When InGa5N6 (Cm, no. 8) ((001) plane strained biaxially by +3%) is calculated with HSE06@PBE, the calculated lowest direct bandgap is 2.150 eV.
When ordered Ga0.5Al0.5N (P3m1, no. 156) ((0001) plane strained biaxially by +1%) is calculated with PBEsol, the lattice strain perpendicular to the (0001) planes is -0.528 %.
When TiMoS4 (P-6m2, no. 187) is calculated with GFN1-xTB (tight binding) (remark: doubtful: it relaxed to a cell whose proportions differ from the given one's by over 8%), the bulk modulus K is 54 GPa.
When ordered Hf0.5Ti0.5GeO4 (I-4, no. 82) is calculated with PBE, the heat of formation is -2.35 eV/atom.
When CuAu-ordered Ga0.5Al0.5As is calculated with PBE+D3, the mean atomic volume is 23.3 Å^3/atom.
We ran Stillinger-Weber (force field) on ordered CdS0.5Se0.5 (P-4m2, no. 115) ((001) plane strained biaxially by -3%) (remark: without LO-TO splitting) and found that its ω_max(Γ) is 371 cm-1.
We ran LDA on SrSc2TiO6 (R32, no. 155) and found that its CBM effective mass is 1.06 m_e.
When B2 TiRu (uniaxial strain ε = +2% along [001]) is calculated with PBEsol, the mean atomic volume is 14.3 Å^3/atom. When unstrained TiRu (Pm-3m) is measured, the volume is 14.42 Å³/atom (diffraction).
When CsCl-type PdLi is calculated with optB86b-vdW (remark: without LO-TO splitting), the ω_max(Γ) is 384 cm-1.
When Ni2Ge (Pnma) (-1.5% biaxial strain in the (001) plane) is calculated with PBEsol, the mean atomic volume is 11.4 Å^3/atom.
We ran rev-vdW-DF2 on 1T-chromium disulfide (uniaxial strain ε = -2.4% along [1-100]) and found that its unit cell dimension a is 3.254 Å, its cell length c is 5.339 Å, its density is 3.878 g/cm3, its average nearest-neighbor distance is 2.323 Å, its shortest Cr–neighbor distance in the first coordination shell is 2.323 Å and its longest Cr–X distance (X = first-shell neighbor) is 2.338 Å.
When ordered Hf0.6Zr0.2Ti0.2N (Imm2, no. 44) is calculated with SevenNet-l3i5 (machine-learned potential), the shear modulus (VRH average) is 121.8 GPa, the Hill Young's modulus EH is 315.6 GPa, the ν (Hill average) is 0.295, the longitudinal wave velocity of the polycrystalline aggregate is 6.234 km/s, the transverse sound velocity vt of the polycrystalline aggregate is 3.361 km/s and the ΘD (elastic) is 495.4 K.
We ran MACE-MPA-0 (machine-learned potential) on ScLuGa2O6 (P-3m1, no. 164) and found that its bulk modulus K is 168 GPa.
When Pt2MnGa (Fm-3m) (on the lattice of Co2MnGa) is calculated with PBEsol, the calculated band gap is 0.00 eV.
When ordered In0.5Ga0.5P0.5As0.5 (P3m1, no. 156) is calculated with PBEsol, the mean atomic volume is 24.0 Å^3/atom.
When SnO2 (P3221) is calculated with PBEsol (remark: without LO-TO splitting), the ω_max(Γ) is 751 cm-1. In the lab, SnO2 (P42/mnm) shows a highest zone-centre phonon of 781 cm⁻¹ (Raman).